First-principles data

| Crystal | Space group | System | Method | Lattice thermal conductivity along the c axis at 300 K (BTE, r2SCAN) [W m-1 K-1] | experiment |
|---|---|---|---|---|---|
| rhombohedral Ba7Hf(BO3)6 | R-3 | temperature: 300 | r²SCAN | 1.23 | - |
| spinel MgGa2O4 | Fd-3m | temperature: 300 | r²SCAN | 22.47 | thermal conductivity = 16.26 W/(m K) (spinel, single crystal, 298 K) |
| monoclinic Hg3W4Mo2Se12 | C2/m | temperature: 300 | r²SCAN+rVV10 | 0.20 | - |
| rhombohedral LaAlO3 | R-3c | temperature: 300 | r²SCAN | 11.27 | thermal conductivity = 11.5 W/(m K) (295 K, dc heated bar) |
| monoclinic KCaSiS3 | C2/m | temperature: 300 | r²SCAN | 1.54 | - |
| Zn11SiSb9As | P1 | temperature: 300 | r²SCAN | 1.47 | - |
| orthorhombic MgCoRhS4 | Imma | temperature: 300 | r²SCAN | 22.06 | - |
| schiavinatoite (NbBO4) | - | temperature: 300 | r²SCAN | 46.22 | - |
| chernovite-(Y) (YAsO4) | - | temperature: 300 | r²SCAN | 18.04 | - |
| cubic Y4C3 | I-43d | temperature: 300 | r²SCAN | 3.89 | - |
| hexagonal ScBr3 | P63/mcm | temperature: 300 | r²SCAN+rVV10 | 7.80 | - |
| GaAl3As4 | P-43m | temperature: 300 | r²SCAN | 48.66 | - |
| SnAs3 | Pnnm | temperature: 300 | r²SCAN | 17.46 | - |
| beta-B2O3 | Cmc21 | temperature: 300 | r²SCAN | 113.49 | B2O3 (amorphous): thermal conductivity = 0.52 W/(m K) (298 K, hot-wire) |
| rhombohedral ZnBPO | R3m | temperature: 300, grain: 20 | r²SCAN | 26.65 | - |
| orthorhombic KAl3GeSb2 | Pnnm | temperature: 300 | r²SCAN | 8.53 | - |
| monoclinic Be2PO3N | P21/m | temperature: 300 | r²SCAN | 27.24 | - |
| CsKPdC2 | P3m1 | temperature: 300 | r²SCAN | 8.17 | - |
| K2GaAlSn4 | P21 | temperature: 300 | r²SCAN | 1.32 | - |
| tetragonal Au4SiSe4 | I-42m | temperature: 300 | r²SCAN+rVV10 | 0.76 | - |
| monoclinic HfSnO4 | P2/c | temperature: 300 | r²SCAN | 18.43 | - |
| monoclinic HfS3 | P21/m | temperature: 300 | r²SCAN+rVV10 | 1.70 | - |
| rhombohedral ZnGaON | R3m | temperature: 300 | r²SCAN | 54.56 | - |
| rhombohedral LaIr4Ge3P9 | R3 | temperature: 300 | r²SCAN | 18.55 | - |